Computed values

We ran hybrid DFT (HSE06) on Cd3 Hg2 Se4 Te1 (P1) and found that its theoretical largest energy gap near the Fermi level is 0.547 eV and its theoretical HOMO-LUMO gap is 0.547 eV.
We ran hybrid DFT (HSE06) on Al1 As3 Ga2 (P31m) and found that its theoretical largest energy gap near the Fermi level is 1.481 eV and its theoretical HOMO-LUMO gap is 1.481 eV.
We ran hybrid DFT (HSE06) on Ca3Al3Si2TaO14 (P321) and found that its theoretical largest energy gap near the Fermi level is 6.458 eV and its theoretical HOMO-LUMO gap is 6.458 eV.
When a P substitutional on As (PAs) in As3 H1 Sr5 (P63/mcm) (1 in 12) is calculated with DFT (LDA), the theoretical largest energy gap near the Fermi level is 0.573 eV and the theoretical HOMO-LUMO gap is 0.573 eV.
We ran r²SCAN+D4 on a Br substitutional on Se (BrSe) (next to 4 Zn) in Hg1 S1 Se2 Zn2 (Imm2) (1 in 10) and found that its theoretical largest energy gap near the Fermi level is 0.821 eV and its theoretical HOMO-LUMO gap is 0.000 eV.
When neutral Cl on the Pd site (ClPd) in Cl1 F3 K2 Pd1 (Amm2) (28-atom cell) is calculated with DD-r²SCANH, the theoretical largest energy gap near the Fermi level is 2.696 eV, the theoretical HOMO-LUMO gap is 1.359 eV, the total spin moment ms of the cell is 1 Bohr magnetons and the largest local spin magnetic moment μ_spin is 0.289 Bohr magnetons.
We ran hybrid DFT (HSE06) on Ba2 In1 Se5 Y1 (P21) and found that its theoretical largest energy gap near the Fermi level is 2.116 eV and its theoretical HOMO-LUMO gap is 2.116 eV. In the lab, Ba2 In1 Se5 Y1 (Cmc21) shows a band gap of 2.31 eV (powder, diffuse reflectance).
When Mn1 S4 Sb2 (P-1) is calculated with v2-sregTM (remark: not the ground state), the theoretical largest energy gap near the Fermi level is 0.820 eV and the theoretical HOMO-LUMO gap is 0.820 eV. In experiments on Mn1 S4 Sb2 (phase not stated), the band gap is 1.0 eV (600 to 750 K, thermal gap, electrical conductivity).